Compound  Symmetry  System  measured  Functional  Remark  Result
ZnSnN₂  No. 46  -  -  DFT-LDA  -  cell volume per atom 16.4 Å³/atom
Pb₄AsTe₂Br  No. 2  P-1 order  -  PET-OMAD-S (machine-learned potential)  -  formation energy -0.39 eV per atom
GeSi2O6  C222  at 6 GPa  -  DFT (PBEsol)  -  a-axis lattice constant 5.069 Å; b 8.793 Å; cell length c 5.633 Å; crystal density 2.974 g/cm³; average distance from each atom to its closest neighbor 1.615 Å; shortest Si nearest-neighbour distance 1.598 Å
body-centered cubic Nb  -  -  volume 18.07 Å³/atom (diffraction)  DFT (PBEsol)  -  cell volume per atom 17.7 Å³/atom
KScHf2O6  P4/mmm  -  -  MS2  doubtful: it includes the strain energy of another functional's geometry  formation energy -3.14 eV per atom
SnReSe4  P3m1  -  -  rev-vdW-DF2  -  crystal density 7.297 g/cm³; average distance from each atom to its closest neighbor 2.631 Å; a-axis lattice constant 3.691 Å; cell length c 11.97 Å; ⟨dNN⟩ (Se site, 3-fold coordination) 2.632 Å
W2Mo2Se5Te3  P3m1  -3% uniaxial strain along [11-20]  -  rev-vdW-DF2  -  average transverse strain 0.561 %
orthorhombic PtSi  Pnma  +0.5% uniaxial strain along [100]  unstrained PtSi (Pnma): volume 14.95 Å³/atom (diffraction)  MACE-MPA-0 (machine-learned potential)  -  cell volume per atom 15.2 Å³/atom